Calculated properties

PW91 predicts that a zinc atom occupying an aluminum lattice site (ZnAl) in Al₂Li₃ (R3̄m) (25% Zn) has a density of electronic states g(E) within roughly 0.4 eV on either side of the Fermi level of 0.243 states/eV per atom. DFT (r2SCAN) gives the (11-20) surface of YScAlN3 (P3m1) (8.0 Å film) an electron affinity χ of 2.17 eV. MACE-MPA-0 (machine-learned potential) gives a (001) slab of low cristobalite (silica) (8.9 Å film) a surface energy σ of 1.90 J m-2. As measured, SiO2 (phase not stated) has a mean surface energy of 0.287 J/m² (surface free energy in vacuo). DFT (PBE) predicts that hcp cobalt has a magnetic moment per atom of 1.58 μB per atom. Experimentally, it has a saturation moment per atom of 1.72 μB (from saturation magnetisation). DFT (PBEsol) gives neutral antisite silver on the gold sublattice (AgAu) in InAgAu (F4̄3m) (24-atom cell) (remark: doubtful) a density of electronic states g(E) within roughly 0.4 eV on either side of the Fermi level of 0.364 states/eV per atom. SevenNet-0+D3(BJ) (machine-learned potential) predicts that titanium orthosilicate (P2) has a volume of 15.8 Å³/atom. DFT (PBEsol) gives WHfC (P3m1) a ΔHf of -0.45 eV atom⁻¹. GLLB-SC predicts that ordered Mg₀.₅Zn₀.₅Sn₀.₅Si₀.₅N₂ (I4̄) has a computed band gap Eg of 3.07 eV. SevenNet-0 (machine-learned potential) gives the (101) surface of SrNi2As2 (I4/mmm) (7.7 Å film) a surface energy σ of 0.61 J m-2. DFT (PBE) gives a zinc atom occupying a gallium lattice site (ZnGa) in ordered LiGa₀.₅Al₀.₅O₂ (C2/m) (1 in 4) a net spin magnetic moment per cell of 1 μB and a maximum spin magnetic moment on a single atom of 0.133 μB. PET-OMAD-S (machine-learned potential) predicts that Ga substituting for Ge (next to 1 Ge and 3 Si) in Ge3Si (R3m) (1 in 21) has a ΔE_sub of 0.07 eV. DFT (PBEsol) gives SnCaSr (Pnma) a volume of 33.8 Å³/atom. When it is measured, the volume is 35.12 Å³/atom (diffraction). DFT (PBEsol) predicts that a boron atom occupying a carbon lattice site (BC) in Hf₄CN₃ (Pm3̄m) (1 in 4) has a ΔE_sub of 0.69 eV. DFT (PBEsol) gives ordered Ge₀.₅SiSn₀.₅C(010) (Cm) (3.4 Å film) an electron affinity χ of 3.75 eV. DFT (PBEsol) predicts that a bismuth atom occupying a tellurium lattice site (BiTe) in ordered HgS₀.₈Te₀.₂ (I4̄m2) (1 in 5) has a cell parameter a of 4.231 Å, a lattice parameter c of 30.45 Å, a ⟨dNN⟩ (dopant site, 4-fold coordination) of 2.806 Å and a relative change in volume per atom of 0.249 %. DFT-LDA gives In₂Au₂CuAg₃ (Pmm2) a density of electronic states g(E) within roughly 0.4 eV on either side of the Fermi level of 0.272 states/eV per atom. DFT (r2SCAN) predicts that GaMg₂Li(110) (Fm3̄m) (6.9 Å film) (remark: doubtful) has a density of electronic states g(E) within roughly 0.2 eV on either side of the Fermi level of 0.308 states/eV per atom. PBE+D3(BJ) predicts that ordered TiCl₁.₅Br₁.₅ (Pm) has a density of 3.605 g/cm3, a mean NN distance of 2.460 Å, a cell parameter a of 6.248 Å, a lattice parameter b of 5.769 Å, a lattice parameter c of 6.413 Å and a lattice parameter β (conventional cell) of 118.3 deg. DFT (r2SCAN) gives a neutral Sb-on-As antisite in In2SbAs (P-4m2) (32-atom cell, from the pure elements) a formation energy of 0.30 eV. PBE+D3(BJ) gives an atomically thin sheet of Sn₂NBr (Pmn2₁) (2 layers) a mean NN distance of 2.386 Å, a vertical distance between the top and bottom atoms of 19.50 Å and a mean interlayer spacing ⟨d⟩ of 10.92 Å. BLYP predicts that monoclinic arsenic telluride(100) (7.0 Å film) has a computed lowest direct band-gap energy E_dir of 0.833 eV. Experimentally, bulk As2Te3 (C2/m) has a band gap of 1.0 eV (298 K). PET-OMat-S (machine-learned potential) predicts that IrTi₂ZrHf₄Si₈ (Pm) has a bulk modulus K of 151 GPa. DFT-LDA gives the neutral arsenic self-interstitial (Asᵢ) in In₃P₂As (Pmm2) (24-atom cell) (remark: doubtful: the moment doesn't fit the electron count, so bands are partly filled on this k-mesh) a net spin magnetic moment per cell of 0.513 μB and a maximum spin magnetic moment on a single atom of 0.088 μB. B3LYP predicts that a nitrogen atom occupying a sulfur lattice site (NS) (site 3 of 3) in zirconium trisulfide (P2₁/m) (under +2% of biaxial strain in the (001) plane, 1 in 24) (remark: doubtful) has a computed widest band gap in the vicinity of the Fermi level of 1.987 eV. When undoped ZrS3 (P21/m) is measured, the band gap is 2.0 eV (roughly, at an unstated temperature). DFT (r2SCAN) predicts that cubic strontium fluoride(110) (8.2 Å film) has an ionization potential of 6.92 eV. Experimentally, SrF2 (Fm-3m) has an ionisation energy of 10.96 eV (printed as work function, counted from valence band top). PET-MAD-S 1.6 (machine-learned potential) gives TlBaSiH(112̄0) (P3m1) (4.5 Å film) a surface energy σ of 0.73 J m-2. DFT-LDA gives ordered Sn₀.₅Ge₀.₅S (P2₁/m) a directional harmonic mean hole mass ⟨1/mh*⟩⁻¹ of 0.467 m_e. DFT (PBE) predicts that CoRh(112̄0) (P6̄m2) (6.6 Å film) has a magnetic moment per atom of 1.39 μB per atom. DFT (r2SCAN) gives a neutral boron-site vacancy (VB) (site 3 of 3) in hP12-tungsten diboride (P6₃/mmc) (48-atom cell) an average outward displacement of the defect's nearest neighbors of -0.083 Å and a max. displacement of host atoms of 0.083 Å. DFT (PBEsol) predicts that a gallium atom occupying a silicon lattice site (GaSi) (site 4 of 4) in ordered Sn₀.₂Si₀.₈C (P3m1) (1 in 16) has a ΔE_sub of 1.82 eV. DFT (PBEsol) predicts that a carbon atom occupying a nitrogen lattice site (CN) (site 2 of 8) in ordered Ga₀.₈₇₅Al₀.₁₂₅N (Cm) (6.25% C) has a cell parameter a of 21.50 Å, a lattice parameter b of 3.173 Å, a lattice parameter c of 5.492 Å, a ⟨dNN⟩ (dopant site, 4-fold coordination) of 1.959 Å and a relative change in volume per atom of 0.651 %. DFT (PBE) predicts that PbSiGe₂ (P1) (remark: doubtful: it relaxed to a cell whose proportions differ from the given one's by over 8%) has a density of electronic states g(E) within roughly 0.4 eV on either side of the Fermi level of 0.137 states/eV per atom.